{"compound": "La₆Ga₂NO", "space_group": "I4/mmm", "method": "r²SCAN", "average DOS within approximately ±0.4 eV of the Fermi level [states/eV per atom]": 0.512}
{"compound": "Ba₂IrO₄ (barium iridium oxide)", "space_group": "I4/mmm", "method": "r²SCAN", "average DOS within approximately ±0.4 eV of the Fermi level [states/eV per atom]": 0.456}
{"compound": "V₃Se₄ (vanadium selenide)", "space_group": "C2/m", "method": "GGA-PBEsol", "remark": "not the ground state", "V/N [Å^3/atom]": 17.1, "measured": "volume = 18.24 Å³/atom (diffraction)"}
{"compound": "Ca-Pd-In compound CaPd₂In₇", "space_group": "I4/mmm", "system": "(100) facet, 4.6-Å-thick slab", "method": "GGA-PBEsol", "average DOS within approximately ±0.2 eV of the Fermi level [states/eV per atom]": 0.699}
{"compound": "ordered Sr₀.₅Ca₀.₅PdGa₂Si", "space_group": "C2", "method": "HSE", "enthalpy of formation [eV per atom]": -0.63}
{"compound": "Ta2NbW3", "space_group": "Cmmm", "system": "(010) surface, 20.4 Å film", "method": "r²SCAN", "workfunction [eV]": 4.77}
{"compound": "Mg2Mo3O8", "space_group": "P63mc", "system": "V substituting for Mo, 1 in 6", "method": "GGA-PBEsol", "remark": "doubtful: the cells may differ in a second way, such as a distortion that only some of them made, so their differences needn't come from the stated change", "ΔE_sub [eV]": -1.35}
{"compound": "ordered Sn₁.₅Ge₀.₅SiN₄", "space_group": "R3m", "method": "evGW@r2SCAN", "calculated width of the largest electronic gap close to EF [eV]": 2.525, "calculated highest occupied to lowest unoccupied eigenvalue gap [eV]": 2.525}
{"compound": "Ge2Si", "space_group": "C2", "system": "(001) surface, 12.1 Å film, hydrogen-capped", "method": "HISS", "calculated smallest direct gap [eV]": 2.359}
{"compound": "Zr-Sn-Bi compound Zr₆SnBi₂", "space_group": "P6̄2m", "system": "(101̄0) facet, 13.3-Å-thick slab", "method": "GGA-PBEsol", "workfunction [eV]": 3.71}
{"compound": "ordered LaP₀.₈Sb₀.₂", "space_group": "C2/m", "system": "(100) facet, 6.2-Å-thick slab", "method": "PET-OMAD-S (machine-learned potential)", "surface formation energy [J/m²]": 1.14}
{"compound": "PtS₂Cl₂", "space_group": "C2/m", "method": "r2SCAN+D3(BJ)", "V/N [Å^3/atom]": 20.7}